VNi2Te6 (vanadium nickel telluride) [C2/m] was studied in rVV10, where its cell volume per atom equals 26.1 A^3/atom.
Within HSE06, Au4Pd4Ge [I4/mmm] is found to have a cell volume per atom of 16.3 A^3/atom.
NaLiSnTeO6 [R3] was studied in r2SCAN, where its cell volume per atom equals 12.2 A^3/atom.
Within r2SCAN, InAl5N6 (indium aluminum nitride) [P3m1] is found to have a cell volume per atom of 11.2 A^3/atom.
Sc2FeRuCo4C2 [I4/mmm] was studied in PET-OMat-S (machine-learned potential), where its cell volume per atom equals 11.5 A^3/atom.
IrMn2Al3 intermetallic [P4/mmm] was studied in optPBE-vdW, where its cell volume per atom equals 13.2 A^3/atom.
Within HSE06, HfSn2TiS8 (hafnium tin titanium sulfide) [C2/m] is found to have a cell volume per atom of 22.6 A^3/atom.
Within MEAM (force field), L12 TiCo3 [Pm-3m] (+1.5% biaxial strain in the (110) plane) is found to have a cell volume per atom of 11.9 A^3/atom. Experimentally, unstrained TiCo3 (Pm-3m) has a volume of 11.80 Å³/atom (diffraction).
Within rev-vdW-DF2, Hf2WS2Se4 [P3m1] is found to have a cell volume per atom of 22.9 A^3/atom.
Within PET-OMAD-S (machine-learned potential), Hf4Mo intermetallic [R-3m] is found to have a cell volume per atom of 20.0 A^3/atom.
Cu3Al5 intermetallic [C2/m] was studied in optPBE-vdW, where its cell volume per atom equals 14.6 A^3/atom.
Within LDA, Zn3Sn2Se2Te3 [C2/m] is found to have a cell volume per atom of 23.7 A^3/atom.
Mn4Ru8SbAs3 [Pm-3m] (-2.25% uniaxial strain along [001]) was studied in BEEF-vdW, where its cell volume per atom equals 14.1 A^3/atom.
Within r2SCAN, PbMn2S6 (lead manganese sulfide) [P-31m] (remark: not the ground state) is found to have a cell volume per atom of 20.4 A^3/atom.
1T-TiSe2 [P-3m1] was studied in rev-vdW-DF2, where its cell volume per atom equals 21.5 A^3/atom. Experiment gives it a volume of 21.60 Å³/atom (diffraction).
MgSiAsP [P1] (P1 order with 58% unlike pairs) was studied in SevenNet-0 (machine-learned potential), where its cell volume per atom equals 22.6 A^3/atom.
ZnO [P3m1] (+1.2% biaxial strain in the (0001) plane) was studied in PBEsol, where its cell volume per atom equals 12.0 A^3/atom. When unstrained ZnO (P63mc) is measured, the volume is 11.90 Å³/atom (298 K, diffraction).
FeS6F2 [P-1] (spins alternating (010) planes) was studied in r²SCAN+rVV10, where its cell volume per atom equals 18.3 A^3/atom.
Within r2SCAN, Zr3Ti3GaBi2 [P-62m] (+0.8% biaxial strain in the (0001) plane) is found to have a cell volume per atom of 20.9 A^3/atom.
Within MACE-MPA-0 (machine-learned potential), NiPd5 intermetallic [C2/m] is found to have a cell volume per atom of 14.8 A^3/atom.
Hf4TeSe3 [C2] was studied in PET-MAD-S 1.6 (machine-learned potential), where its cell volume per atom equals 20.4 A^3/atom.
Within PBEsol, MgZr3O (magnesium zirconium oxide) [Cmcm] is found to have a cell volume per atom of 18.1 A^3/atom.
Within EAM (force field), Ta3Ni4 intermetallic [I4/mmm] (remark: doubtful: it relaxed to a cell whose proportions differ from the given one's by over 8%) is found to have a cell volume per atom of 13.5 A^3/atom.
Within rev-vdW-DF2, SiSeS [Pm] (remark: doubtful: it relaxed to a cell whose proportions differ from the given one's by over 8%) is found to have a cell volume per atom of 26.1 A^3/atom.